Simulation summary

compound	space group	system	theory	result	measured
Mg2V2O7	P-1	+0.5% uniaxial strain along [010]	HSE06	unit-cell parameter a 4.905 Å; b-axis length 5.454 Å; unit-cell parameter c 10.66 Å; mass density 3.251 g/cm^3; average nearest-neighbour interatomic distance 1.745 Å; shortest center-to-vertex distance in the V coordination polyhedron 1.615 Å	Mg2V2O7 (triclinic, P-1): a = 4.93, b = 5.42, c = 10.679 Å (powder XRD, on the paper's own axes); unstrained Mg2V2O7 (triclinic, P-1): density = 3.1 g/cm³ (observed density)
La4Ag3Au	P4/mmm	-	r2SCAN	unit-cell parameter a 3.811 Å; unit-cell parameter c 15.15 Å; mass density 8.118 g/cm^3; average nearest-neighbour interatomic distance 3.274 Å; shortest center-to-vertex distance in the Au coordination polyhedron 3.254 Å; distance from Au to its farthest first-shell neighbor 3.254 Å	-
ZrTaV4	Cm	-	r2SCAN	unit-cell parameter a 10.34 Å; b-axis length 10.13 Å; unit-cell parameter c 8.732 Å; mass density 8.400 g/cm^3; average nearest-neighbour interatomic distance 2.628 Å; angle β between the conventional lattice vectors a and c 124.6 deg	-
IrIn2BiO8	Cmmm	-1.6% biaxial strain in the (001) plane	r2SCAN	unit-cell parameter a 6.638 Å; b-axis length 6.816 Å; unit-cell parameter c 6.630 Å; mass density 8.401 g/cm^3; average nearest-neighbour interatomic distance 2.006 Å; shortest center-to-vertex distance in the In coordination polyhedron 2.122 Å	-
rhombohedral Sc2SeTe2	R3m	-	r2SCAN+rVV10	unit-cell parameter a 4.030 Å; unit-cell parameter c 59.64 Å; mass density 5.037 g/cm^3; average nearest-neighbour interatomic distance 2.811 Å; shortest center-to-vertex distance in the Se coordination polyhedron 2.631 Å; distance from Se to its farthest first-shell neighbor 2.882 Å	-
tetragonal AlCo4Ti5	P4/mmm	-	PBEsol	unit-cell parameter a 2.879 Å; unit-cell parameter c 16.15 Å; mass density 6.227 g/cm^3; average nearest-neighbour interatomic distance 2.563 Å	-
orthorhombic NbGe	Immm	-0.75% uniaxial strain along [100]	r2SCAN	unit-cell parameter a 3.402 Å; b-axis length 5.203 Å; unit-cell parameter c 7.935 Å; mass density 7.827 g/cm^3; average nearest-neighbour interatomic distance 2.579 Å; shortest center-to-vertex distance in the Ge coordination polyhedron 2.479 Å	-
tetragonal GaTa4B	P4/mcc	-	r2SCAN	unit-cell parameter a 6.042 Å; unit-cell parameter c 4.996 Å; mass density 14.64 g/cm^3; average nearest-neighbour interatomic distance 2.447 Å	-
Ca3WO6	P21/c	at 1.5 GPa	HSE06	unit-cell parameter a 5.523 Å; b-axis length 5.802 Å; unit-cell parameter c 9.688 Å; mass density 5.193 g/cm^3; average nearest-neighbour interatomic distance 2.032 Å; shortest center-to-vertex distance in the O coordination polyhedron 1.909 Å	Ca3WO6 (P21/c): a = 5.546, b = 5.809 Å (powder X-ray diffraction, on the paper's own axes)
C40 TiSi2	P6222	at 4.5 GPa	r2SCAN	unit-cell parameter a 4.658 Å; unit-cell parameter c 6.509 Å; mass density 4.237 g/cm^3; average nearest-neighbour interatomic distance 2.542 Å; shortest center-to-vertex distance in the Ti coordination polyhedron 2.563 Å; distance from Ti to its farthest first-shell neighbor 2.729 Å	TiSi2 (P6422): a = 4.71, c = 6.53 Å (film, convergent-beam electron diffraction with pattern matching); TiSi2 (orthorhombic, Fddd) at ambient pressure: density = 4.13 g/cm³ (X-ray density)
rhombohedral Bi6OsO12	R-3	-	r2SCAN	unit-cell parameter a 10.33 Å; unit-cell parameter c 9.328 Å; mass density 9.457 g/cm^3; average nearest-neighbour interatomic distance 2.095 Å; shortest center-to-vertex distance in the Os coordination polyhedron 1.942 Å; distance from Os to its farthest first-shell neighbor 1.942 Å	-
monoclinic C4H12Ag2N4O8Pt	P21/c	at 1.5 GPa	HSE06+D3	unit-cell parameter a 3.464 Å; b-axis length 8.961 Å; unit-cell parameter c 19.91 Å; mass density 3.576 g/cm^3; average nearest-neighbour interatomic distance 1.206 Å; shortest center-to-vertex distance in the H coordination polyhedron 1.010 Å	-
Hf4C3O	Cmmm	-	r2SCAN	unit-cell parameter a 6.540 Å; b-axis length 9.196 Å; unit-cell parameter c 3.254 Å; mass density 13.00 g/cm^3; average nearest-neighbour interatomic distance 2.276 Å	-
monoclinic TiZrHf2N4	C2/m	+2% uniaxial strain along [100]	r2SCAN	unit-cell parameter a 10.70 Å; b-axis length 3.151 Å; unit-cell parameter c 5.470 Å; mass density 10.10 g/cm^3; average nearest-neighbour interatomic distance 2.209 Å; shortest center-to-vertex distance in the Zr coordination polyhedron 2.270 Å	-
cubic RuNb3	Pm-3n	+1% uniaxial strain along [111]	r2SCAN	unit-cell parameter a 5.146 Å; mass density 9.258 g/cm^3; average nearest-neighbour interatomic distance 2.646 Å; shortest center-to-vertex distance in the Nb coordination polyhedron 2.573 Å; distance from Nb to its farthest first-shell neighbor 3.173 Å; mean transverse strain ε_trans -0.371 %	-
Gd2S3-type yttria	Pnma	-	r2SCAN	unit-cell parameter a 5.977 Å; b-axis length 3.316 Å; unit-cell parameter c 12.93 Å; mass density 5.854 g/cm^3; average nearest-neighbour interatomic distance 2.266 Å; shortest center-to-vertex distance in the O coordination polyhedron 2.226 Å	Y2O3 (Ia-3): density = 5.01 g/cm³ (theoretical density)